Compound; Symmetry; System; Functional; Remark; Calculated electronic band gap [eV]; experiment
cubic InP; F-43m, no. 216; -; HSE06; -; 1.36; band gap = 1.29 eV (298 K)
K2Sn(BO3)2; R-3m; -; HSE06; -; 4.31; -
tetragonal Cu2GaAlTe4; I-4, no. 82; -; HSE06; -; 1.59; Cu2GaAlTe4 (alloy, I-42d): band gap = 1.65 eV (film, optical absorption)
rhombohedral GeSb2Te4; R-3m, no. 166; -; HSE06+D3; without spin-orbit coupling; 0.18; -
wurtzite ZnSe; -; start: r²SCAN; GW (G0W0@r2SCAN); -; 2.70; band gap = 2.8 eV (wurtzite, 300 K, direct)
RuIr2Te6; C2/m; -; HSE06; -; 0.00; -
tetragonal TaRu4Ga3; I4/mmm, no. 139; -; r²SCAN; -; 0.00; -
SrY2Si3O10; P-1; -; HSE06; -; 6.86; -
AgMgGaSe3; Cc; -; an optimally tuned hybrid with spin-orbit coupling; -; 2.40; -
trigonal SrMg2N2; P-3m1, no. 164; -; r2SCANh; -; 3.06; -
Sn2Sb2Se5; P-3m1; -; HSE06; -; 0.38; -
SrMgCl4; I41/a; -; HSE06; -; 6.70; -
tetragonal WOI2Br; P42/mnm, no. 136; -; HSE06; -; 1.24; -
tetragonal AgCuZnGeTe4; I-4, no. 82; -; HSE06; -; 0.95; -
calcite-type AlBO3; -; -; DD-r2SCANH; -; 10.12; -
rhombohedral Li7TaO6; R3, no. 146; -; DD-RSH-CAM with spin-orbit coupling; -; 8.12; -
rhombohedral ordered Ga0.5Al0.5Sb; R3m, no. 160; -; HSE06; -; 0.99; -
δ-Ni3Sb; -; -; r²SCAN; -; 0.00; -
monoclinic Mg2ZnS3; Cc, no. 9; -; DD-r2SCANH with spin-orbit coupling; -; 5.07; -
tetragonal HfF4; P42/m, no. 84; -; r²SCAN; -; 6.62; -
orthorhombic CaNi4O6; Cmcm, no. 63; -; r2SCAN+rVV10; -; 0.00; -
hexagonal Ba3Rh(CN)3; P63/m, no. 176; -; G0W0 with spin-orbit coupling; -; 1.29; -
La12Co5Ru; C2/m; -; r2SCAN+rVV10; -; 0.00; -
4H-PbI2; -; -; an optimally tuned hybrid with spin-orbit coupling; -; 2.55; PbI2 (P63mc): band gap = 2.46 eV (nanostructure, 6 nm, band-edge photoluminescence peak wavelength)
rhombohedral GeSiO3; R-3, no. 148; -; HSE06+D3; -; 2.27; -
tetragonal Be2SnGeP4; I-4, no. 82; -; G0W0 with spin-orbit coupling; -; 1.78; -
1:2 ordered perovskite Ba3MgTa2O9; -; start: r²SCAN; GW (G0W0@r2SCAN); -; 5.42; -
monoclinic Mg2CdS3; Cc, no. 9; -; G0W0 with spin-orbit coupling; -; 4.30; -
CsHg2I5; P21/m; -; G0W0 with spin-orbit coupling; -; 2.80; -
orthorhombic BiSb2Se4; Cmcm, no. 63; -; HSE06; -; 0.00; -
LiTbS2; R-3m; -; r²SCAN; 4f levels left out; 2.29; -
orthorhombic KLiSO4; Pna21, no. 33; -; HSE06 with spin-orbit coupling; -; 7.35; -